Simulation summary

| crystal | symmetry | case | functional | remark | result | expt. |
|---|---|---|---|---|---|---|
| LuSb24As7S48 | Cm | - | HSE06 | - | calculated band gap with SOC 1.82 eV | - |
| Ti2NbMo2 | R-3m | - | r2SCAN | the magnetic order is undecided | highest magnetic moment on any atom 0.14 μB; net magnetization 0.05 T; magnitude of the spin polarization at the Fermi level 2 %; energy gain of the FM state over the most stable alternative spin configuration 1 meV per magnetic atom | - |
| NaV2O4 | C2/c | - | r2SCAN | - | elastic shear modulus 39 GPa; Young's modulus of elasticity 101 GPa | - |
| ordered Ga0.875Al0.125Sb | F-43m | Si-on-Ga substitution (SiGa) | a hydrogen-like model (on r2SCAN+rVV10's band mass) | a hydrogen-like estimate | depth of the defect donor level from the conduction band edge (HSE06 hybrid functional) 0.01 eV; HSE06 energy separation between the deepest defect level and the nearest band edge 0.01 eV | - |
| Y3AgN | Imma | - | r2SCAN | - | V/N 21.7 Å3/atom | - |
| 2H-copper gallium oxide | - | - | HSE06 | - | calculated band gap 2.45 eV | CuGaO2 (Pna21): band gap = 1.47 eV (powder, diffuse reflectance absorption edge) |
| FeCo4Ga5 | P4/mmm | (110) surface | r2SCAN | - | E_surf 1.59 J m-2 | - |
| half-Heusler MgAuSn(1 1 1) | F-43m | - | the study of adsorption in HSE06 (starting from r2SCAN's structures) | on one of two sides that nearly tie | ΔE_H* (HSE06) -0.151 eV; HSE06 adsorption energy of H relative to that of CO 0.17 eV | - |
| SrBiO3 | P21/c | - | HSE06 | - | calculated minimum direct band gap 2.26 eV; calculated band gap with SOC 1.23 eV; density 7.45 g/cm^3; energy above the convex hull of competing phases 11 meV/atom | - |
| Sr3AlSb3 | Cmce | - | r2SCAN+rVV10 | - | enthalpy of formation -1.08 eV atom⁻¹ | - |
| LiSiF5 | P-1 | - | r2SCAN+rVV10 | - | elastic shear modulus 27 GPa; Young's modulus of elasticity 68 GPa | - |
| alpha-PbO2-type germanium oxide(0 0 1) | - | - | PBEsol | - | E_surf 1.41 J m-2 | - |
| Ba6La2Fe4O15 | Cc | interstitial Mg | r2SCAN+U | - | intercalation voltage for one added Mg atom -0.05 V; partial atomic volume of a single added Mg atom 19.6 Å³; change in total cell magnetisation on addition of one magnesium atom -2 μB | - |
| tetragonal yttrium oxyfluoride | - | Sr-on-Y substitution (SrY) | the study of a defect (r2SCAN, against HSE06's band edges, with one trapped carrier's self-interaction removed) | - | mid-gap defect formation energy in the most favourable chemical-potential limit 0.02 eV | - |
| cubic barium tin oxide(2 1 1) | Pm-3m | - | r2SCAN+rVV10 | - | E_surf 1.65 J m-2 | - |
| V4P3(0 1 0) | Cmcm | - | r2SCAN | - | work function 4.37 eV | - |